PBEsol predicts that rhombohedral Tl₂PbO₂ (thallium lead oxide) (R3̄m) has a calculated band gap of 0.0 eV.

PBE0 gives Na3AlF6 (P21/c) a formation energy of -3.3 eV per atom. Measurements on it find a formation enthalpy of -3.4301 eV/atom (α, 298 K).

PBEsol predicts that orthorhombic potassium triniobate (KNb₃O₈) (Cmcm) (compare: mixture) has a band gap in PBEsol of 2.67 eV. Experimentally, KNb3O8 (Cmcm) has an optical gap of 3.7 eV (at an unstated temperature, on a powder).

the Bethe-Salpeter equation (on r2SCAN's bands) gives GeSi2O6 (I-42d) (gap: G0W0) a binding energy of the lowest singlet exciton by the Bethe-Salpeter equation of 1.533 eV, a separation of the lowest singlet from the first that isn't dark of 0.000 meV and a height of the lowest singlet exciton above the lowest triplet of 397.5 meV.

r2SCAN+rVV10 gives monoclinic Rh₂SiTe₂ (C2/m) a calculated band gap of 0.0 eV.

r2SCAN predicts that trigonal Ce₂Ni₃RuAl₂ intermetallic (P3m1) has a formation energy of -0.5 eV per atom.

HSE06+D3 predicts that tetragonal F₂IKPb (I4mm) has a calculated band gap of 3.7 eV.

r2SCAN gives monoclinic Rb₂SrHfO₄ (rubidium strontium hafnium oxide) (P2/c) a density of 6.08 g/cm³, an energy above competing phases of 18 meV/atom and a cohesive energy of 5.38 eV/atom.

r2SCAN predicts that Zr6Co16Si7 (Fm-3m) has a formation energy of -0.6 eV per atom.

r2SCANh predicts that monoclinic MgBe₂H₆ (magnesium beryllium hydride) (Cm) has a volume of 10 Å³ per atom.

r2SCAN predicts that MgAuGa2 (P63/mmc) has a magnetic moment of 0.0 μB per atom.

PBE predicts that cubic GdAuPb intermetallic (F4̄3m) has a magnetic moment of 0.0 μB per atom.

r2SCANh predicts that trigonal MgZn₃S₄ (magnesium zinc sulfide) (P3m1) has a volume of 20 Å³ per atom.

r2SCAN predicts that Li3SiB2C2 (P3m1) has a shear modulus of 87 GPa and a Young's modulus of 211 GPa.

r2SCANh gives monoclinic AlCdGdO₆Ti (Pc) a largest atomic moment of 6.88 μB, a magnetisation of 0.77 T and a lead of parallel spins over the best other order of 0.0 meV per magnetic atom.

optB86b-vdW predicts that NaNbSe2 (P63/mmc) has a volume of 20 Å³ per atom. As measured, it has a volume of 20.10 Å³/atom (diffraction).

r2SCAN predicts that rhombohedral VReNi₃Si (vanadium rhenium nickel silicide) (R3m) has a volume of 12 Å³ per atom.

r2SCAN+rVV10 predicts that orthorhombic AsMn₄RbSe₃ (Cmcm) has a largest atomic moment of 4.00 μB, a magnetisation of 0.00 T and a lead of parallel spins over the best other order of -446 meV per magnetic atom.

r2SCAN predicts that monoclinic Br₂NbS₂ (C2/m) has a calculated least direct gap of 1.70 eV.

r2SCAN gives monoclinic LiAgZr₂F₁₁ (lithium silver zirconium fluoride) (C2/m) a formation energy of -3.4 eV per atom.

r2SCAN gives LaGdAl2O6 (R32) a volume of 11 Å³ per atom.

r2SCAN predicts that RbPaF6 (P-31c) has a formation energy of -3.8 eV per atom.

r2SCAN gives hexagonal Mo₆S₃Te₃Tl₂ (P6̄2m) (without spin polarization) a volume of 24 Å³ per atom.

r2SCAN+U gives orthorhombic CuMn₂F₆ (copper manganese fluoride) (Cmmm) a magnetic moment of 1.0 μB per atom.

PBEsol gives CsCu3Se3 (Pm-3n) a magnetic moment of 0.0 μB per atom.

r2SCAN predicts that Mn2Co4GaP (P4/mmm) has a formation energy of -0.3 eV per atom.

r2SCAN+rVV10 gives Cs4CuCl5 (Amm2) a volume of 32 Å³ per atom.

r2SCANh gives tetragonal BeGeNa₂O₄ (I4̄) a volume of 11 Å³ per atom.

r2SCAN+D4 gives beta-As2Te3 (R-3m) an exfoliation energy of 18.2 meV/Å².

PBE predicts that ZrWZn (Imma) has a bulk modulus of 156 GPa.

r2SCAN+D4 predicts that rhombohedral bismuth antimonide (BiSb) (R3m) has a formation energy of 0.0 eV per atom.

r2SCAN+rVV10 predicts that orthorhombic Zr₂Cr₃Ni intermetallic (Cmcm) has a volume of 16 Å³ per atom.